Calculated properties

We ran revPBE on Ba₃MgNb₂O₉ in P3̄m1 and found that its lattice constant a is 5.867 Å and its lattice constant c is 7.199 Å. When it is measured, a = 5.776, c = 7.089 Å (hexagonal perovskite, ceramic, 298 K). We ran LAK on HfAu₂ in I4/mmm and found that its lattice constant a is 3.596 Å and its lattice constant c is 8.887 Å. Experiment gives it a = 3.52 Å (MoSi2 type). We ran B3LYP on pyrite-type SiP2 in Pa-3 and found that its lattice constant a is 5.786 Å. When it is measured, a = 5.705 Å (pyrite). When Cs₂SnI₆ double perovskite is calculated with rev-vdW-DF2, the lattice constant a is 11.618 Å. When Cs2SnI6 (Fm-3m) is measured, a = 11.653 Å (powder, diffraction). We ran B3LYP on Cs₂HgSn₃S₈ in P2₁2₁2₁ (remark: it relaxed far from the starting structure) and found that its lattice constant a is 7.996 Å, its lattice constant b is 14.109 Å and its lattice constant c is 18.588 Å. Experiment gives it a = 7.667, b = 12.341, c = 17.901 Å (293 K, diffraction, on the paper's own axes). When tetragonal Na₃SbS₄ in P4̄2₁c is calculated with revPBE+D3, the lattice constant a is 6.985 Å and the lattice constant c is 7.042 Å. Experiment gives it a = 7.163, c = 7.295 Å (tetragonal, synchrotron powder XRD). We ran LAK on marcasite RuP₂ and found that its lattice constant a is 5.143 Å, its lattice constant b is 5.961 Å and its lattice constant c is 2.925 Å. In experiments on RuP2 (Pnnm), a = 5.117, b = 5.891, c = 2.871 Å (diffraction, on the paper's own axes). We ran rev-vdW-DF2 on C15 Laves phase CeIr₂ and found that its lattice constant a is 7.585 Å. Experiment gives CeIr2 (Fd-3m) a = 7.581 Å (single crystal, single-crystal X-ray diffraction). We ran DFT (PBE) on perovskite LaRhO₃ and found that its lattice constant a is 5.848 Å and its lattice constant b is 7.928 Å. Measurements on it find a = 3.94 Å (perovskite type, on the paper's own axes). We ran BLYP on Cu₃CdTi₄O₁₂ in Im3̄ and found that its lattice constant a is 7.527 Å. Experiment gives it a = 7.384 Å (ceramic). When Cr₅B₃ in I4/mcm is calculated with AM05, the lattice constant a is 5.379 Å and the lattice constant c is 9.842 Å. Measurements on Cr5B3 (I4/mcm) find a = 5.46 Å (Cr5B3 type). When tetragonal CsPb2Br5 in I4/mcm is calculated with hybrid DFT (HSE06), the lattice constant a is 8.553 Å and the lattice constant c is 15.981 Å. In experiments on it, a = 8.48, c = 15.25 Å (body-centered tetragonal, 300 K). We ran MS2 on hexagonal PtPb and found that its lattice constant a is 4.281 Å and its lattice constant c is 5.459 Å. Experiment gives PtPb (P63/mmc) a = 4.26, c = 5.47 Å (powder X-ray diffraction). When Na₂Ti₃O₇ in P2₁/m is calculated with r²SCAN0, the lattice constant a is 8.512 Å, the lattice constant b is 3.761 Å, the lattice constant c is 9.076 Å and the cell angle β is 101.71 degrees. We ran vdW-DF-cx on RbBi2 in Fd-3m and found that its lattice constant a is 9.508 Å. When it is measured, a = 9.601 Å (C15 Cu2Mg type). We ran optB86b-vdW on beta-K2SO4-type Ba₂SiO₄ and found that its lattice constant a is 7.505 Å, its lattice constant b is 5.781 Å and its lattice constant c is 10.224 Å. Experiment gives it a = 7.507, b = 5.811, c = 10.22 Å (powder XRD, on the paper's own axes). When chalcostibite CuSbS₂ is calculated with DFT (PBEsol), the lattice constant a is 6.015 Å, the lattice constant b is 3.767 Å and the lattice constant c is 14.151 Å. In the lab, CuSbS2 (Pnma) shows a = 6.021, b = 3.802, c = 14.501 Å (orthorhombic chalcostibite, powder XRD, on the paper's own axes). We ran PBE0 on GdAl2 in Fd-3m and found that its lattice constant a is 7.898 Å. Measurements on it find a = 7.902 Å (MgCu2 type, X-ray diffraction). We ran r²SCAN+rVV10 on IrS₂ in Pnma and found that its lattice constant a is 19.864 Å, its lattice constant b is 3.570 Å and its lattice constant c is 5.633 Å. Measurements on IrS2 (Pnma) find a = 19.791, b = 3.567, c = 5.624 Å (diffraction, on the paper's own axes). We ran MS2 on LiBaB₉O₁₅ in R3̄c and found that its lattice constant a is 11.035 Å and its lattice constant c is 16.985 Å. Experimentally, it has a = 10.964, c = 17.033 Å (293 K, diffraction). We ran vdW-DF3-opt2 on Ta₂NiS₅ in Cmcm and found that its lattice constant a is 3.385 Å, its lattice constant b is 12.096 Å and its lattice constant c is 15.069 Å. In the lab, it shows a = 3.415, b = 12.146, c = 15.097 Å (orthorhombic, earlier experimental structure determination, on the paper's own axes). We ran rVV10 on orthorhombic GeS and found that its lattice constant a is 10.762 Å, its lattice constant b is 3.726 Å and its lattice constant c is 4.412 Å. In the lab, GeS (Pnma) shows a = 10.494, b = 3.642, c = 4.305 Å (orthorhombic layered, single crystal, 300 K, single-crystal XRD, on the paper's own axes). We ran revPBE on EuIG (Eu₃Fe₅O₁₂) and found that its lattice constant a is 12.671 Å. In the lab, Eu3Fe5O12 (Ia-3d) shows a = 12.498 Å (garnet). We ran r²SCANh on CsTmCdTe₃ in Cmcm and found that its lattice constant a is 4.488 Å, its lattice constant b is 17.103 Å and its lattice constant c is 11.765 Å. Experimentally, it has a = 4.457, b = 16.824, c = 11.696 Å (293 K, diffraction, on the paper's own axes).